First-principles data

Crystal	Symmetry	System	Functional	Volume per atom [A^3/atom]	observed
C2H8BrN	C2/m	-	HSE06+D3	10.1	-
BeMg2Se2Te	No. 156	-	SCAN0	24.7	-
Pt4W	No. 87	+2.4% biaxial strain in the (110) plane	r2SCAN meta-GGA	15.6	-
CdGeLi2S4	No. 121	-	vdW-DF3-opt2	21.0	CdGeLi2S4 (Pmn21): volume = 21.10 Å³/atom (296 K, diffraction)